Simulation summary

TaNbN2 (space group P-3m1, no. 164), shear strain of +1.5% between the [1-100] and [0001] directions by GGA-PBEsol => density of states N(E) averaged over approximately EF ± 0.2 eV 0.204 states/eV per atom, E_strain 1.626 meV atom⁻¹, shearing stress 3.325 GPa
WMo (space group Cmmm, no. 65), (010) biaxial strain, ε = +1.5% by GGA-PBE => volume 16.2 A^3/atom
Mn2Cd3Ga7 (space group C2/m, no. 12) by GGA-PBE => largest atomic spin magnetic moment 1.530 μ_B
wurtzite GaN, +3% (0001) biaxial strain, out-of-plane dimension fixed by RPBE+D3 => calculated minimum direct band gap 1.211 eV; vs experimental value: unstrained GaN (wurtzite, P63mc): band gap = 3.4 eV (at Γ)
Pd3CoB4 (space group Pm, no. 6) by PET-OMat-S (machine-learned potential) => ΔEf -0.05 eV/atom
PtCoAl2 (space group P4/mmm) by GGA-PBE => net magnetization 0.19 μ_B/atom
alpha-CuInSe2, (001) biaxial strain, ε = +0.75% by GGA-PBEsol => unit-cell parameter a 5.805 Å, lattice parameter c 11.48 Å, ρ_calc 5.773 g/cm³, mean distance to the closest neighbouring atom 2.453 Å, shortest Se–neighbor distance in the first coordination shell 2.397 Å, maximum first-shell Se–neighbour separation r_max 2.622 Å; vs experimental value: unstrained CuInSe2 (chalcopyrite, I-42d): a = 5.782, c = 11.564 Å, density = 5.77 g/cm³
MoSn2S6 (space group C2/m, no. 12), (001) biaxial strain, ε = -2.4% by rev-vdW-DF2 => unit-cell parameter a 12.72 Å, cell parameter along the b axis 3.446 Å, lattice parameter c 8.667 Å, ρ_calc 4.675 g/cm³, mean distance to the closest neighbouring atom 2.475 Å, shortest Sn–neighbor distance in the first coordination shell 2.535 Å
GaAl2P2Sb (space group Imm2, no. 44), fixed GaAl2P2As cell by PET-OMat-S (machine-learned potential) => Voigt–Reuss–Hill shear modulus 35.35 GPa, Young's modulus (Voigt–Reuss–Hill average) 94.20 GPa
NaHZnSiO4 (space group P2_12_12_1, no. 19), +2.25% (100) biaxial strain, out-of-plane dimension fixed by HSE06@PBE => calculated electronic band gap 5.27 eV
antiferrodistortive SrTiO3, (001) biaxial strain, ε = -2.4% by revPBE => calculated electronic band gap 2.10 eV; vs experimental value: unstrained SrTiO3 (perovskite, I4/mcm): band gap = 3.26 eV (single crystal, 3 K, optical absorption)
Pt3Pd3GeSi2 (space group Amm2, no. 38), (001) biaxial strain, ε = -1.2% by rSCAN => calculated electronic band gap 0.00 eV
Al2PSb (space group P4/mmm, no. 123), under 3 GPa by r2SCAN+D3(BJ) => density of states N(E) averaged over approximately EF ± 0.2 eV 0.448 states/eV per atom
MnPd2Ni (space group Pmm2, no. 25) by GGA-PBEsol (remark: doubtful) => spin polarization near EF -12.48 %
InGa2Sb2As (space group Imm2, no. 44) by GGA-PBE => ΔEf -0.20 eV/atom
In4AsPSb2 (space group Pm, no. 6), -2% uniaxial deformation along [100] by GGA-PBE => maximum first-shell In–neighbour separation r_max 2.870 Å, mean ε_trans 0.701 %
SnGeSi2O8 (space group Cmm2), -3% uniaxial strain along [100] by GGA-PBE => uniaxial stress (tension positive) -13.26 GPa
AlBN2 (space group R3m, no. 160) by LDA => volume 8.0 A^3/atom
InMnCl3 (space group R3m, no. 160) by GGA-PBEsol (remark: not the ground state; without LO-TO splitting) => highest optical phonon frequency at Γ 242 1/cm
orthorhombic NiGe (space group Pnma), -0.75% biaxial strain in the (001) plane by GGA-PBE => unit-cell parameter a 5.358 Å, cell parameter along the b axis 3.458 Å, lattice parameter c 5.892 Å, ρ_calc 7.990 g/cm³, mean distance to the closest neighbouring atom 2.350 Å, shortest Ni–neighbor distance in the first coordination shell 2.350 Å; vs experimental value: NiGe (Pnma): a = 5.4, b = 3.45, c = 5.85 Å (powder, X-ray diffraction, on the paper's own axes)
Bi3Sb5 (space group Cm, no. 8) by PET-MAD-S 1.6 (machine-learned potential) => ΔEf 0.00 eV/atom
CsKNiF6 (space group F-43m, no. 216), fixed CsRbNiF6 cell by GGA-PBEsol => mean distance to the closest neighbouring atom 2.078 Å, ⟨dNN⟩ (K site, 12-fold coordination) 3.086 Å
ScGaN2 (space group R-3m, no. 166) by PET-OMAD-S (machine-learned potential) => volume 10.3 A^3/atom
SiO2 (space group Fd-3m), -2.4% uniaxial strain along [111] by LDA => volume 16.8 A^3/atom; vs experimental value: unstrained SiO2 (Fd-3m): volume = 15.04 Å³/atom (diffraction)
bcc In by SCAN => density of states N(E) averaged over approximately EF ± 0.2 eV 0.450 states/eV per atom, average electron speed at the Fermi level 15.46 10⁵ m/s, C11 27.37 GPa, C12 36.82 GPa, C44 -0.51 GPa
LaYLu2O6 (space group P-3m1, no. 164) by LDA (remark: doubtful: it includes the strain energy of another functional's geometry) => ΔEf -3.77 eV/atom
WGe2 (space group I4/mmm) by GGA-PBEsol => volume 14.9 A^3/atom
TiGeO4 (space group P-4m2, no. 115) by revPBE => ΔEf -1.96 eV/atom
HfMoS5 (space group I4mm) by PET-OMat-S (machine-learned potential) => volume 34.9 A^3/atom
ZrSe2 (space group P-3m1, no. 164), -1% uniaxial deformation along [1-100] by LDA => E_strain 0.848 meV atom⁻¹, uniaxial stress (tension positive) -1.154 GPa
VWCN (space group R3m, no. 160), -1% uniaxial deformation along [0001] by r²SCAN => unit-cell parameter a 3.036 Å, lattice parameter c 14.67 Å, ρ_calc 11.10 g/cm³, mean distance to the closest neighbouring atom 2.066 Å, shortest W–neighbor distance in the first coordination shell 2.135 Å, maximum first-shell W–neighbour separation r_max 2.171 Å
W3AlC2 (space group P6_3/mmc, no. 194), -0.8% uniaxial deformation along [0001] by GGA-PBEsol => volume 12.3 A^3/atom